First-principles data

[PBEsol] Sn2GeSeTe2 (P3m1), (11-20) surface, 4.3 Å film: theoretical smallest direct gap = 0.846 eV
[HSE06@PBE] AlSe (C2/m), sheet, 1 layer: theoretical band gap = 2.33 eV
[LDA] 2H-WSSe (P6₃mc), nanosheet, 1L (remark: doubtful): ionization energy = 5.31 eV
[PBE] Na₂SeO₄(010) slab (Fddd), 10.4 Å thick film: electron affinity = 3.93 eV
[PBE] GaAl₅SbAs₅ (Pm) (remark: doubtful: it includes the strain energy of another functional's geometry): energy of mixing from GaAl5Sb6 and GaAl5As6 in the Pm structure = 17.10 meV/atom
[PBEsol] CaBe₂CS(11-20) slab (P3m1), 3.4 Å thick film: electron affinity = 1.73 eV
[PBEsol] hcp Ag(0001) slab (P6₃/mmc), 7.2 Å thick film: work function = 4.73 eV; vs experimental value: Ag (Fm-3m): work function 4.7 eV (clean surface)
[PBEsol] C54 TiSi2 (Fddd), (100) surface, 4.8 Å film: density of states within about 0.2 eV of the Fermi level = 0.640 states/eV per atom
[PBEsol] Th₃Ge₂(101) slab (P4/mbm), 3.6 Å thick film: density of states within about 0.2 eV of the Fermi level = 1.463 states/eV per atom
[HSE06] CoNbO4 (C2/m), (100) surface, 17.3 Å film (remark: doubtful: the cells may differ in a second way, such as a distortion that only some of them made, so their differences needn't come from the stated change): ionization energy = 9.77 eV
[PBEsol] ordered GeS₀.₂₅Se₁.₇₅ (C2), neutral sulfur antisite on the selenium site (site 3 of 4), vs. pure elements, 36 atoms/cell (remark: doubtful: it includes the strain energy of another functional's geometry): defect formation energy = -0.12 eV
[WC] LaSi₂NbO₈ (I-4m2): theoretical smallest direct gap = 2.243 eV
[r2SCAN] WC-type NbN, phosphorus atom occupying a nitrogen lattice site, biaxial ε∥ = -0.5% on (0001), doping level 1/27: substitution energy = 3.13 eV
[PBEsol] Ta₃Nb₄VC₅N₃ (Cm): volume = 10.8 Å³/atom
[r2SCAN+D3(BJ)-ATM] PtPdSi₂ (P2₁/m), indium atom occupying a silicon lattice site (site 1 of 2), 1 in every 16, with -3% equibiaxial strain parallel to (010) in the ordered crystal's frame: substitution energy = 0.42 eV
[PBEsol] NbCo₂Al(110) slab (P4/mmm), 5.9 Å thick film: surface energy = 2.49 J/m2
[r2SCAN+D3(BJ)] ordered MoS₀.₅Se₁.₅ (P3m1), neutral sulfur interstitial, 24 atoms per supercell: theoretical widest gap near the Fermi level = 0.472 eV, theoretical gap between filled and empty levels = 0.472 eV
[PET-OMat-S (machine-learned potential)] tetragonal SrHfO₃, lanthanum atom occupying a strontium lattice site, substituted fraction x = 1/6: substitution energy = 0.02 eV
[PBEsol] ordered Hf₀.₇₅Zr₀.₂₅N (C2/m): theoretical band gap = 0.00 eV
[PBE0] YAlN₂ (R-3m), mercury atom occupying an yttrium lattice site, substituted fraction x = 1/7: theoretical widest gap near the Fermi level = 1.909 eV, theoretical gap between filled and empty levels = 0.000 eV
[r2SCAN] BaSrAl8 (C2/m) (remark: doubtful: it includes the strain energy of another functional's geometry): energy of formation = -0.27 eV/atom
[PBE+D3(BJ)] MoTaS₂Se₂ (P3m1), phosphorus atom occupying a sulfur lattice site (next to 3 Ta), substituted fraction x = 1/8: lattice constant a = 3.292 Å, lattice constant c = 12.32 Å, mean distance from the doped site to its 3 nearest neighbours = 2.440 Å, change in volume per atom = -0.040 %
[PBE] GeS(11-20) slab (R3m), 3.8 Å thick film: electron affinity = 3.83 eV; vs experimental value: GeS (Pnma): electron affinity 4.11 eV (photoemission ionisation energy minus band gap)
[r2SCAN] ordered Mg₀.₅Zn₀.₅O(10-10) slab (R-3m), 4.3 Å thick film: electron affinity = 2.92 eV